{"compound": "Ti2NbWCo2", "space_group": "I4/mmm", "method": "SevenNet-0 (machine-learned potential)", "cell volume per atom [Å^3/atom]": 15}
{"compound": "Co2Si", "space_group": "Pnma", "method": "PBEsol", "cell volume per atom [Å^3/atom]": 10, "experiment": "volume = 10.89 Å³/atom (diffraction)"}
{"compound": "Au3In2Sb", "space_group": "Cmcm", "method": "PBEsol", "cell volume per atom [Å^3/atom]": 22}
{"compound": "(11-20) InVSe2 surface", "space_group": "P-6m2", "system": "6.6 Å film", "method": "PET-OMAD-S (machine-learned potential)", "specific surface energy [J/m²]": 0.9}
{"compound": "Pd4BiAs3", "space_group": "Imm2", "system": "(010) surface, 12.0 Å film", "method": "PBEsol", "WF [eV]": 5.0}
{"compound": "ZnTe", "space_group": "P6_422", "system": "zinc-site calcium, 1 in 12", "method": "LDA", "calculated largest eigenvalue gap in the neighborhood of the Fermi level [eV]": 0.300, "calculated E_gap (HOMO-LUMO) [eV]": 0.300, "experiment": "undoped ZnTe (F-43m): band gap = 2.3 eV (300 K)"}
{"compound": "ZrSn4S2Se8", "space_group": "P3m1", "system": "selenium-site phosphorus (site 5 of 8), 1 in 24", "method": "r²SCAN+D3(BJ)", "substitution energy [eV]": 2.1}
{"compound": "CdGeP2 chalcopyrite", "method": "HSE06", "calculated largest eigenvalue gap in the neighborhood of the Fermi level [eV]": 1.669, "calculated E_gap (HOMO-LUMO) [eV]": 1.669, "experiment": "band gap = 1.8 eV (chalcopyrite, 298 K)"}